Computed values

| Crystal | Space group | Case | Method | Remark | Result | experiment |
|---|---|---|---|---|---|---|
| BaO6SrTi2 | P4/mmm | +1% axial strain in the [001] direction | LDA | doubtful | directionally averaged hole effective mass (harmonic mean) 1.141 m_e | - |
| BiSSbTe2 | R3m | - | LDA | - | B0 56 GPa | - |
| Li2O6SbTa | R3 | - | WC | - | directionally averaged hole effective mass (harmonic mean) 2.142 m_e | - |
| C2N3Nb5 | R-3m | P = 4 GPa | PBEsol | - | mean atomic volume 10.6 A^3/atom | - |
| S5Se3Sn4 | P3m1 | -1.5% (0001) biaxial strain | LDA | - | strain energy 4.926 meV per atom; mean in-plane normal stress in the tension-positive convention -2.329 GPa | - |
| GeSi2N4 | Imma | -0.8% biaxial strain in the (001) plane | PBEsol | - | a-axis length 5.539 Å; length of lattice vector b 5.559 Å; length of lattice vector c 7.962 Å; density 5.007 g/cm³; mean nearest-neighbour (NN) spacing 1.821 Å; minimum first-shell distance around Ge 1.946 Å | - |
| MgO2Zn | Cm | - | HSE06@PBE | - | calculated bandgap 3.64 eV | Mg0.5Zn0.5O (alloy): band gap 4.5 eV (film, metastable solid solution) |
| SnSiO4 | Cmmm | - | rSCAN | - | calculated bandgap 2.89 eV | - |
| CFe3 | Pnma | -2.4% (001) biaxial strain | r2SCAN | - | calculated bandgap 0.00 eV | unstrained CFe3 (Pnma): band gap 0 eV (a metal, no gap) |
| AlCuNiPt | P4mm | - | MACE-MPA-0 (machine-learned potential) | - | wavenumber of the lowest-lying optical phonon at the Brillouin zone centre (negative if imaginary) 132.6 1/cm | - |
| HfSSe | P3m1 | P3m1 ordering, 25% unlike pairs | r2SCAN+D3(BJ) | - | a-axis length 3.683 Å; length of lattice vector c 24.13 Å; density 6.785 g/cm³; mean nearest-neighbour (NN) spacing 2.588 Å | - |
| InSbTe3 | Immm | - | SevenNet-l3i5 (machine-learned potential) | - | mean atomic volume 32.2 A^3/atom | - |
| RuSn2 | I4/mcm | P = 20 GPa | PET-MAD-S 1.6 (machine-learned potential) | - | mean atomic volume 17.2 A^3/atom | RuSn2 (I4/mcm) at ambient pressure: volume 19.37 Å³/atom (diffraction) |
| In | R-3m | - | optB88-vdW | doubtful: it includes the strain energy of another functional's geometry | energy relative to the body-centred cubic (bcc) structure -5.27 meV per atom | - |
| Ag3LiS2 | Ibam | +0.75% axial strain in the [100] direction | vdW-DF | - | calculated min. direct gap 1.975 eV | - |
| W2MoSi6 | C222 | - | AM05 | - | wavenumber of the lowest-lying optical phonon at the Brillouin zone centre (negative if imaginary) 157.4 1/cm | - |